tetragonal FeCoNi6 [P4/mmm] was studied in PET-OMat-S (machine-learned potential), where its elastic constant C44 equals 130.2 GPa, its Poisson's ratio (Hill average) equals 0.273, its longitudinal speed of sound in a polycrystal equals 5.796 km/s, its transverse speed of sound in a polycrystal equals 3.240 km/s and its elastic Debye temperature equals 484.3 K. Within PET-OMat-S (machine-learned potential), tetragonal ThPd4Al8 [I4/mmm] is found to have an elastic constant C44 of 54.83 GPa, a Poisson's ratio (Hill average) of 0.274, a longitudinal speed of sound in a polycrystal of 5.573 km/s, a transverse speed of sound in a polycrystal of 3.109 km/s and an elastic Debye temperature of 403.2 K. SrMgTa2N4 [I-4m2] was studied in DFT-PBE, where its volume equals 12.1 Å³ per atom. Within CHGNet 0.3.0 (machine-learned potential), monoclinic ordered ZnTe0.75S0.25 [Cm] (+3% uniaxial strain along [010], other dimensions held) is found to have an energy relative to the unstrained cell of 4.415 meV/atom and a uniaxial stress, positive in tension of 1.648 GPa. Within SevenNet-l3i5 (machine-learned potential), trigonal AuAgSn2 [P3m1] is found to have a formation energy of -0.10 eV per atom. Within DFT (r2SCAN), rhombohedral Fe2CoMn [R3m] is found to have a net magnetic moment of 2.51 μB per atom. Within GW (G0W0 from LDA), hexagonal diamond Si [P63/mmc] is found to have a calculated band gap of 1.02 eV. As measured, it has a band gap of 1.2 eV (4-layer polytype, optical transmission). trigonal InBSb2 [P3m1] was studied in DFT-PBEsol, where its volume equals 25.2 Å³ per atom. Within revPBE, a 2D form of ordered Hf0.4Zr0.2Ti0.4S2 is found to have a calculated smallest direct gap of 0.996 eV. Within optB88-vdW, rhombohedral SrCd [R-3m] (remark: doubtful: it relaxed to a cell whose proportions differ from the given one's by over 8%) is found to have a volume of 39.0 Å³ per atom. Experiment gives SrCd (Pm-3m) a volume of 32.07 Å³/atom (diffraction). Within PET-OMat-S (machine-learned potential), monoclinic ordered In0.4Al0.6As0.4Sb0.6 [Cm] is found to have a lowest optical phonon at the zone centre (negative if imaginary) of 38.66 cm⁻¹. orthorhombic ordered Ba0.5Sr0.5ZrO3 [Pmm2] (+1.5% uniaxial strain along [001]) was studied in DFT (LDA), where its mean electron effective mass equals 0.57 electron masses. FeMnPdNi [Pmmm] (-1% uniaxial strain along [010]) was studied in DFT-PBE, where its longest distance from Mn to its first shell of neighbours equals 2.677 Å and its mean transverse strain equals 0.358 %. orthorhombic LuGe2 [Cmmm] (-1% biaxial strain in the (100) plane) was studied in DFT-PBEsol, where its volume equals 19.0 Å³ per atom. trigonal BiNb2SbS4 [P-3m1] (-0.5% biaxial strain in the (0001) plane) was studied in DFT-PBE, where its density of states within about 0.2 eV of the Fermi level equals 0.243 states/eV per atom, its energy relative to the unstrained cell equals 0.793 meV/atom and its mean in-plane stress, positive in tension equals -1.004 GPa. Within DFT-PBE, B35 FeGe (no spin) is found to have a lattice constant a of 4.994 Å, a lattice constant c of 3.920 Å, a density of 7.559 g/cm³ and a mean distance to the nearest neighbour of 2.444 Å. Experiment gives FeGe (hexagonal B35 (CoSn-type) kagome, undistorted 1x1x1, P6/mmm) a = 4.995, c = 4.053 Å (single crystal, 300 K, single-crystal X-ray diffraction). Within MACE-MPA-0 (machine-learned potential), rhombohedral ZnBi2GeO6 [R3] is found to have a lowest optical phonon at the zone centre (negative if imaginary) of 83.22 cm⁻¹. Within rigid-ion Morse (force field), ZnGeO3 ilmenite (+1% biaxial strain in the (10-10) plane) is found to have an energy relative to the unstrained cell of 2.060 meV/atom and a mean in-plane stress, positive in tension of 3.333 GPa. Within DFT-PBE, trigonal Ti2HfCN2 [P3m1] (-4.5% biaxial strain in the (11-20) plane) is found to have a density of states within about 0.2 eV of the Fermi level of 0.317 states/eV per atom, an energy relative to the unstrained cell of 81.64 meV/atom and a mean in-plane stress, positive in tension of -29.36 GPa. InGaAlAs3 [P3m1] was studied in DFT-PBEsol, where its elastic constant C33 equals 129.9 GPa, its elastic constant C44 equals 30.86 GPa, its Poisson's ratio (Hill average) equals 0.270, its Vickers hardness (empirical estimate) equals 5.293 GPa, its longitudinal speed of sound in a polycrystal equals 4.752 km/s and its transverse speed of sound in a polycrystal equals 2.667 km/s. Within r2SCAN+D3(BJ)-ATM, trigonal NbMo3S6Se2 [P3m1] is found to have a density of states within about 0.4 eV of the Fermi level of 0.191 states/eV per atom. Within PBE+D3(BJ), orthorhombic Mo3ReS8 [Imm2] (+5.4% shear strain between [001] and [010]) is found to have a mean distance to the nearest neighbour of 2.390 Å, a shortest distance from Mo to its first shell of neighbours of 2.395 Å and a longest distance from Mo to its first shell of neighbours of 2.441 Å. Within SevenNet-0 (machine-learned potential), hexagonal InP [P63mc] (on the lattice of InAs) (remark: without LO-TO splitting) is found to have a highest zone-center phonon frequency of 255 cm⁻¹. As measured, unstrained InP (zincblende, F-43m) has a highest zone-centre phonon of 308.2 cm⁻¹ (4.2 K, quoted from earlier work). Within PET-OMat-S+D3(BJ) (machine-learned potential), willemite-II Si3N4 [I-43d] is found to have a volume of 9.6 Å³ per atom. Measurements on Si3N4 (P63/m) find a volume of 10.39 Å³/atom (200 K, diffraction).